Computed values

When hafnium germanate (HfGeO4) [Cmmm] is calculated with DFT-PBEsol, the volume is 11.0 Å³/atom. In experiments on HfGeO4 (I41/a), the volume is 10.34 Å³/atom (diffraction).
We ran DFT-r2SCAN on Co2MoSi3 [P-4m2] and found that its volume is 13.3 Å³/atom.
When La2PtCu [Amm2] is calculated with DFT-PBEsol, the volume is 24.2 Å³/atom.
We ran r2SCAN+rVV10 on 2H-YCuO2 (-1% biaxial strain in the (0001) plane) and found that its volume is 15.0 Å³/atom.
We ran revTPSS on LiBaAs [P6_3/mmc] and found that its volume is 27.2 Å³/atom.
We ran r2SCAN+D3(BJ)-ATM on MgCdSnSe3 [Cm] and found that its volume is 23.4 Å³/atom.
We ran DFT-PBEsol on Ta4Al [I4/m] and found that its volume is 17.5 Å³/atom.
When FrOsF6 [R-3m] (+1% biaxial strain in the (10-10) plane) is calculated with DFT-HSE06, the volume is 21.1 Å³/atom.
When Hf2Zr2Al3 [P6/mmm] is calculated with SCAN, the volume is 19.2 Å³/atom.
When InGa3P3Sb [P3m1] is calculated with PBEsol+D3(BJ), the volume is 23.0 Å³/atom.
When gadolinium vanadate (GdVO4) [P4/nbm] is calculated with DFT-r2SCAN, the volume is 12.1 Å³/atom. As measured, GdVO4 (I41/amd) has a volume of 13.63 Å³/atom (diffraction).
When Mg2PdNi [P4/mmm] is calculated with TPSS, the volume is 14.9 Å³/atom.
When ScAgCuSi [F-43m] is calculated with PET-MAD-S 1.6 (machine-learned potential), the volume is 15.5 Å³/atom.
We ran PET-OMat-S (machine-learned potential) on Sn3Te2Se [P-3m1] and found that its volume is 31.1 Å³/atom.
We ran DFT-PBEsol on Fe5In [P-3m1] and found that its volume is 12.5 Å³/atom.
When W2RuIr [I4/mmm] is calculated with optB88-vdW, the volume is 15.1 Å³/atom.